Calculated properties

According to PBEsol, TiMnCoGa (F-43m) has a V/N of 12.1 Å3/atom.
At the r2SCAN level, Cd2FeHgTe4 (Pmm2) (+1.5% axial strain in the [010] direction) shows a V/N of 33.6 Å3/atom.
According to PBEsol, La5As4Sb (I4/mmm) has a V/N of 29.5 Å3/atom.
At the rVV10 level, C6H12N2O4 (P-1) (at a pressure of 2 GPa) shows a V/N of 7.5 Å3/atom. Experiment gives C6H12N2O4 (P-1) at ambient pressure a volume of 8.17 Å³/atom (120 K, diffraction).
At the r²SCAN+D3(BJ) level, BiAs7S12 (Pm) shows a V/N of 22.4 Å3/atom.
At the PBEsol level, Ti3Mo2Ru5 (P4/mmm) shows a V/N of 14.2 Å3/atom.
According to rVV10, C8H8N18O8 (P-1) (biaxial ε∥ = -1%, (001) plane) has a V/N of 10.0 Å3/atom. Experimentally, unstrained C8H8N18O8 (P-1) has a volume of 10.31 Å³/atom (85 K, diffraction).
At the r2SCAN level, Cs2TeO2F4 (I4/mmm) (remark: doubtful: two programs disagree under PBEsol) shows a V/N of 21.6 Å3/atom.
At the HSE06 level, LaCoO3 (Imma) (remark: doubtful) shows a V/N of 10.9 Å3/atom. In the lab, LaCoO3 (Pm-3m) shows a volume of 11.15 Å³/atom (diffraction).
At the PET-OMat-S (machine-learned potential) level, MgCoPt2B (P4/mmm) shows a V/N of 13.5 Å3/atom.
At the MEAM (force field) level, CrNi3 (Pmmm) shows a V/N of 11.1 Å3/atom.
At the MACE-MPA-0 (machine-learned potential) level, Ti5In (Cmmm) shows a V/N of 17.9 Å3/atom.
According to r2SCAN, RuCu2Al4 (Cmmm) has a V/N of 14.3 Å3/atom.
At the PET-OMAD-S+D3(BJ) (machine-learned potential) level, AuCl3 (P2_1/c) shows a V/N of 23.7 Å3/atom. Measurements on AuCl3 (P21/c) find a volume of 26.81 Å³/atom (diffraction).
According to PBEsol, CoCu3Al2 (P4mm) has a V/N of 11.9 Å3/atom.
At the PET-OMat-S (machine-learned potential) level, TiNbPtSi3 (Amm2) shows a V/N of 15.8 Å3/atom.